DFT results

Ti$_{6}$In$_{2}$H (space group No. 225)
functional: r2SCAN
mass density: 5.91 g cm⁻³
signed distance to the hull of all other phases (positive above): 5 meV per atom
cohesion energy: 4.17 eV atom⁻¹
DOS(E$_{F}$): 0.77 per eV per atom

La3HgO (space group Pm-3m)
functional: r2SCAN
ΔE$_{f}$: -1.49 eV atom⁻¹

ordered Mg$_{0.5}$Cd$_{0.5}$Se (space group No. 33), temperature: 300, bands: hse06, carriers: holes, doping: 19
functional: strained cells' stresses (r2SCAN+rVV10)
longitudinal modulus used as AMSET input: 72 GPa

Zr$_{2}$CuSb$_{3}$ (space group No. 11)
functional: r2SCAN+rVV10
net spin moment: 0.00 μ_B/atom

Fe2Pt3Al (space group Cmmm), (131) surface
functional: r2SCAN
surface formation energy: 1.93 J/m^2

PaSc (space group P-6m2), (20-21) surface
functional: r2SCAN+rVV10
surface formation energy: 1.75 J/m^2

PbZrO$_{4}$ (space group No. 13)
functional: PBE0
static dielectric constant ε$_{0}$: 20.7

RbScS$_{2}$ (space group No. 194)
functional: r2SCAN
ΔE$_{f}$: -1.99 eV atom⁻¹

KZrVF7 (space group Pnna)
functional: r2SCAN+U
incompressibility: 41 GPa

ZrCoSn (space group No. 189), (30$\bar{3}$2) facet
functional: r2SCAN
E$_{vac}$ − E$_{F}$: 4.11 eV

ScAsS (space group No. 11), temperature: 300
functional: r2SCAN
remark: without scattering by electrons; metallic, and in good metals electrons carry most of the heat; the lattice part leaves out scattering by electrons, so may be too high
r2SCAN Boltzmann-transport lattice thermal conductivity κ$_{l}$ along the best-conducting direction at room temperature: 11.69 W m⁻¹ K⁻¹
Tr(κ$_{L}$)/3 of the isotopically pure material at room temperature (BTE, r2SCAN functional): 8.79 W m⁻¹ K⁻¹
lattice thermal conductivity along the a axis at room temperature from the Boltzmann transport equation with r2SCAN: 10.92 W m⁻¹ K⁻¹
phonon thermal conductivity along b at room temperature from r²SCAN Boltzmann transport calculations: 11.69 W m⁻¹ K⁻¹
κ$_{L}$,c(300 K) from DFT (r2SCAN) + phonon BTE: 3.68 W m⁻¹ K⁻¹

SrCa$_{2}$AlN$_{3}$ (space group No. 14)
functional: r2SCAN
electronic contribution to the dielectric constant from r2SCAN: 5.38

B8 beryllium telluride
functional: r2SCAN+rVV10
ΔE$_{f}$: 0.08 eV atom⁻¹

cation-ordered wurtzite Zn$_{3}$WN$_{4}$
functional: HSE06
theoretical smallest direct gap: 4.08 eV

Sr$_{2}$SiS$_{4}$ (space group No. 4)
functional: HSE06
theoretical smallest direct gap: 4.15 eV
experiment: Sr2SiS4 (P21/m): optical gap = 4.35 eV (roughly, the onset of absorption, at an unstated temperature, by diffuse reflectance, on a powder)

gamma-GeTe (space group Pnma)
functional: HSE06
theoretical smallest direct gap: 0.60 eV

Mg$_{14}$CdBi (space group No. 187)
functional: r2SCAN
net spin moment: 0.00 μ_B/atom

Eu2SiO4 (space group P21/c), (10-1) surface
functional: r2SCAN
surface formation energy: 0.77 J/m^2

Cr$_{2}$SiB$_{2}$ (space group No. 65)
functional: r2SCAN
mass density: 5.83 g cm⁻³
signed distance to the hull of all other phases (positive above): 31 meV per atom
cohesion energy: 5.11 eV atom⁻¹
DOS(E$_{F}$): 0.29 per eV per atom

YAuIn$_{2}$ (space group No. 139), (100) facet
functional: r2SCAN
E$_{vac}$ − E$_{F}$: 3.90 eV

La6MoO12 (space group R-3)
functional: r2SCAN
V/N: 16.0 A^3/atom

Li$_{7}$W$_{5}$O$_{16}$ (space group No. 1)
functional: r2SCAN+U+rVV10
largest site-resolved magnetic moment: 0.58 Bohr magnetons
μ$_{0M}$: 0.00 T

C5A3 (C5A3)
functional: HSE06
theoretical smallest direct gap: 6.01 eV
mass density: 3.05 g cm⁻³
signed distance to the hull of all other phases (positive above): 2 meV per atom
experiment: density = 3067 kg/m³ (X-ray density)

chalcopyrite ZnGeAs2 (space group I-42d), temperature: 600, bands: hse06, carriers: electrons, doping: 19
functional: AMSET without the carriers' screening of phonons (r2SCAN's bands fitted to HSE06's, with spin-orbit coupling)
intrinsic electron–polar-phonon scattering rate at 600 K: 6.5 per ps
thermoelectric power from AMSET for 10¹⁹ electrons/cm³ at 600 K: -121 μV K⁻¹